DFT results

compound & symmetry & case & method & remark & ionization potential (IP) [eV] & expt. \\
\hline
TaVO5 & P21/m & (010) surface, 7.5 Å film & r2SCAN & - & 6.95 & - \\
orthorhombic rubidium trisulfide & Cmc2$_{1}$ & (100) slab, 3.7 Å thin film & PBE+D3(BJ) & - & 4.57 & - \\
gallium phosphide & - & (110) slab, 5.8 Å thin film & HSE06@PBE & - & 5.81 & ionisation energy = 6.01 eV ((110) face) \\
cubic lanthanum hexaboride & Pm-3m & (111) slab, 4.8 Å thin film & PBEsol & - & 4.13 & - \\
SnSi$_{3}$S$_{4}$Se$_{4}$ & - & sheet & LDA & doubtful & 6.05 & - \\
trigonal Ge$_{2}$Al$_{2}$S$_{5}$ & P-3m1 & sheet, 1L & rev-vdW-DF2 & - & 5.64 & - \\
orthorhombic tridymite (silica) & C222$_{1}$ & (110) slab, 4.4 Å thin film & PBEsol & - & 8.34 & SiO2 (amorphous): ionisation energy = 9.4 eV \\
wurtzite indium arsenide & P6$_{3}$mc & (10-10) slab, 11.2 Å thin film & PBEsol & - & 4.88 & InAs (F-43m): ionisation energy = 5.3 eV (photoemission threshold) \\
hexagonal gadolinium oxide & - & (0001) slab, 11.7 Å thin film & PBEsol & - & 5.82 & - \\
TaTiO4 & Cmmm & (010) surface, 3.4 Å film & vdW-DF-C09 & - & 5.50 & - \\
M'-YTaO4 & P2/c & (010) surface, 5.4 Å film & PBEsol & - & 7.69 & - \\
trigonal MgZnO$_{2}$ & P3m1 & (11-20) slab, 9.8 Å thin film & HSE06@PBE & - & 7.21 & - \\